Simulation summary

1. ZrTi4Ir [C2/m]: r²SCAN unit-cell parameter a 9.813 Å, b lattice parameter 4.527 Å, c-axis length 5.583 Å, density 7.602 g cm⁻³, ⟨d_NN⟩ 2.662 Å, β (conventional cell) 123.2 deg
2. USb₂ [P4/nmm]: GGA-PBEsol unit-cell parameter a 4.254 Å, c-axis length 8.509 Å, density 10.39 g cm⁻³, ⟨d_NN⟩ 3.050 Å [experimental value: a = 4.272, c = 8.741 Å (X-ray powder diffraction), density 10.04 g/cm³ (tetragonal)]
3. stannite Cu₂CdGeSe₄: r²SCAN unit-cell parameter a 5.777 Å, c-axis length 11.09 Å, density 5.638 g cm⁻³, ⟨d_NN⟩ 2.440 Å, d_min(Cu–first shell) 2.411 Å, longest Cu–X distance (X = first-shell neighbor) 2.411 Å [experimental value: a = 5.748, c = 11.053 Å (α, stannite type), density 5.45 g/cm³ (α, stannite type)]
4. C₇H₈S [P2₁], +2.4% biaxial strain in the (010) plane: r2SCAN+D3(BJ) unit-cell parameter a 5.617 Å, b lattice parameter 4.693 Å, c-axis length 12.75 Å, density 1.236 g cm⁻³, ⟨d_NN⟩ 1.137 Å, d_min(H–first shell) 1.082 Å
5. NiCo₆Ag [P4/mmm], at 3 GPa: r²SCAN unit-cell parameter a 3.600 Å, c-axis length 7.084 Å, density 9.409 g cm⁻³, ⟨d_NN⟩ 2.473 Å, d_min(Ag–first shell) 2.546 Å, longest Ag–X distance (X = first-shell neighbor) 2.604 Å
6. Ba₃Ni₂Ge₄O₁₄ [C2]: PBE+U unit-cell parameter a 15.30 Å, b lattice parameter 8.284 Å, c-axis length 5.407 Å, β (conventional cell) 94.30 deg
7. CaMgHg₂Zn₃S₇ [Cm], at 1.5 GPa: HSE unit-cell parameter a 29.10 Å, b lattice parameter 3.994 Å, c-axis length 5.593 Å, density 4.611 g cm⁻³, ⟨d_NN⟩ 2.393 Å, d_min(S–first shell) 2.314 Å
8. Sc3GaAl2N6 [Cm], +1.6% uniaxial strain along [001]: r²SCAN unit-cell parameter a 11.39 Å, b lattice parameter 3.336 Å, c-axis length 7.821 Å, density 3.855 g cm⁻³, ⟨d_NN⟩ 1.968 Å, d_min(Sc–first shell) 2.036 Å
9. Bi₈Te₃ [R3̄m], at 2 GPa: r²SCAN unit-cell parameter a 4.457 Å, c-axis length 65.48 Å, density 9.085 g cm⁻³, ⟨d_NN⟩ 3.072 Å, d_min(Bi–first shell) 3.042 Å, longest Bi–X distance (X = first-shell neighbor) 3.240 Å
10. Zr₂Fe₂GeSb [I4̄2d], spins ferromagnetic: r²SCAN unit-cell parameter a 6.105 Å, c-axis length 12.16 Å, density 7.156 g cm⁻³, ⟨d_NN⟩ 2.606 Å
11. Ta2Nb2MoP5 [P-6m2], P-6m2 order with 13% unlike pairs: r²SCAN unit-cell parameter a 3.308 Å, c-axis length 16.44 Å, density 8.508 g cm⁻³, ⟨d_NN⟩ 2.514 Å
12. TiS2 [C2/m]: r2SCAN+D3(BJ) unit-cell parameter a 14.60 Å, b lattice parameter 4.763 Å, c-axis length 7.810 Å, density 2.858 g cm⁻³, ⟨d_NN⟩ 2.314 Å, β (conventional cell) 106.5 deg [experimental value: TiS2 (C6, P-3m1): density 3.27 g/cm³]
13. CO₂ [Pbcn]: HSE06+D3 unit-cell parameter a 4.860 Å, b lattice parameter 6.420 Å, c-axis length 5.949 Å, density 1.575 g cm⁻³, ⟨d_NN⟩ 1.162 Å, d_min(C–first shell) 1.162 Å [experimental value: CO2 (solid, Pa-3): density 1564 kg/m³ (194.25 K, solid at equilibrium with its vapour)]
14. Ta₂W₃C₂N₃ [Amm2], -4.5% biaxial strain in the (010) plane: r²SCAN unit-cell parameter a 2.724 Å, b lattice parameter 3.015 Å, c-axis length 24.20 Å, density 16.36 g cm⁻³, ⟨d_NN⟩ 2.130 Å, d_min(N–first shell) 2.113 Å
15. Au8Ag3 [C2/m], +3% biaxial strain in the (001) plane: r²SCAN unit-cell parameter a 9.520 Å, b lattice parameter 4.222 Å, c-axis length 9.957 Å, density 16.20 g cm⁻³, ⟨d_NN⟩ 2.855 Å, d_min(Ag–first shell) 2.861 Å
16. Pu₃Al [P4mm]: GGA-PBEsol unit-cell parameter a 4.561 Å, density 16.13 g cm⁻³, ⟨d_NN⟩ 2.626 Å [experimental value: Pu3Al (SrPb3 type, P4/mmm): density 13.45 g/cm³ (X-ray diffraction)]
17. Sr₅Bi₂OTe [P4/mmm], at 3 GPa: r²SCAN unit-cell parameter a 4.876 Å, c-axis length 11.87 Å, density 5.882 g cm⁻³, ⟨d_NN⟩ 2.935 Å, d_min(Te–first shell) 3.138 Å, longest Te–X distance (X = first-shell neighbor) 3.448 Å
18. MgLaLuO₄ [Aem2], at 6 GPa: r²SCAN unit-cell parameter a 5.497 Å, b lattice parameter 5.328 Å, c-axis length 11.78 Å, density 7.745 g cm⁻³, ⟨d_NN⟩ 2.056 Å, d_min(Mg–first shell) 1.930 Å
19. Ba₂Zn₂PAsO [Cm]: HSE unit-cell parameter a 12.14 Å, b lattice parameter 4.080 Å, c-axis length 7.430 Å, density 5.634 g cm⁻³, ⟨d_NN⟩ 2.391 Å, β (conventional cell) 122.3 deg
20. C₉H₇As₃ [P1̄]: rVV10 unit-cell parameter a 4.152 Å, b lattice parameter 9.609 Å, c-axis length 13.46 Å, density 2.185 g cm⁻³, ⟨d_NN⟩ 1.266 Å
21. ordered Ga₀.₅Al₀.₅P [P3m1], +1% biaxial strain in the (0001) plane: GGA-PBEsol unit-cell parameter a 3.884 Å, c-axis length 6.305 Å, density 3.198 g cm⁻³, ⟨d_NN⟩ 2.371 Å, d_min(Ga–first shell) 2.368 Å, longest Ga–X distance (X = first-shell neighbor) 2.376 Å
22. Ag₂Cu₃Al₅ [Cm], -2.4% biaxial strain in the (100) plane: r²SCAN unit-cell parameter a 12.53 Å, b lattice parameter 4.043 Å, c-axis length 7.047 Å, density 6.108 g cm⁻³, ⟨d_NN⟩ 2.472 Å, d_min(Al–first shell) 2.399 Å
23. Rh₃Zn [Imm2], +1.5% biaxial strain in the (100) plane: r²SCAN unit-cell parameter a 2.692 Å, b lattice parameter 8.751 Å, c-axis length 4.733 Å, density 11.14 g cm⁻³, ⟨d_NN⟩ 2.655 Å, d_min(Zn–first shell) 2.653 Å
24. Np₂Rh₂Sn [P4/mbm]: GGA-PBEsol unit-cell parameter a 7.443 Å, c-axis length 3.569 Å, density 13.42 g cm⁻³, ⟨d_NN⟩ 2.765 Å, d_min(Rh–first shell) 2.736 Å, longest Rh–X distance (X = first-shell neighbor) 2.909 Å
25. BaAlGeH [P3m1], +1% uniaxial strain along [0001]: GGA-PBEsol unit-cell parameter a 4.321 Å, c-axis length 5.140 Å, density 4.753 g cm⁻³, ⟨d_NN⟩ 2.149 Å, d_min(Ge–first shell) 2.534 Å, longest Ge–X distance (X = first-shell neighbor) 2.534 Å [experimental value: unstrained BaAlGeH (P3m1): a = 4.344 Å (295 K, powder X-ray diffraction)]
26. CuHg₂AlSe₄ [Cm], +1% uniaxial strain along [001]: r²SCAN unit-cell parameter a 15.45 Å, b lattice parameter 4.098 Å, c-axis length 7.214 Å, density 6.571 g cm⁻³, ⟨d_NN⟩ 2.458 Å, d_min(Cu–first shell) 2.379 Å
27. CoPt₂Pd₂ [I4/mmm]: GGA-PBEsol unit-cell parameter a 2.704 Å, c-axis length 19.12 Å, density 15.72 g cm⁻³, ⟨d_NN⟩ 2.639 Å, d_min(Co–first shell) 2.596 Å, longest Co–X distance (X = first-shell neighbor) 2.704 Å
28. HfZr2TaSe8 [P2/m], +1.6% uniaxial strain along [100]: r2SCAN+D3(BJ) unit-cell parameter a 6.509 Å, b lattice parameter 3.679 Å, c-axis length 12.36 Å, density 6.587 g cm⁻³, ⟨d_NN⟩ 2.645 Å, d_min(Se–first shell) 2.616 Å
29. MnPd5 [Amm2], +1.5% uniaxial strain along [100]: GGA-PBEsol unit-cell parameter a 4.537 Å, b lattice parameter 8.142 Å, c-axis length 4.718 Å, density 11.19 g cm⁻³, ⟨d_NN⟩ 2.708 Å, d_min(Pd–first shell) 2.703 Å
30. InGa₃Al₃As₇ [R3m], -0.75% biaxial strain in the (0001) plane: HSE unit-cell parameter a 4.029 Å, c-axis length 70.00 Å, density 4.705 g cm⁻³, ⟨d_NN⟩ 2.466 Å, d_min(In–first shell) 2.555 Å, longest In–X distance (X = first-shell neighbor) 2.631 Å
31. PdPbCl₆ [R3̄m]: r2SCAN+rVV10 unit-cell parameter a 9.773 Å, c-axis length 7.391 Å, density 4.288 g cm⁻³, ⟨d_NN⟩ 2.404 Å
32. Sr₃Sb₂O₈ [R3̄m], -1% biaxial strain in the (0001) plane: r²SCAN unit-cell parameter a 5.875 Å, c-axis length 20.39 Å, density 5.186 g cm⁻³, ⟨d_NN⟩ 2.008 Å, d_min(Sb–first shell) 1.868 Å, longest Sb–X distance (X = first-shell neighbor) 1.879 Å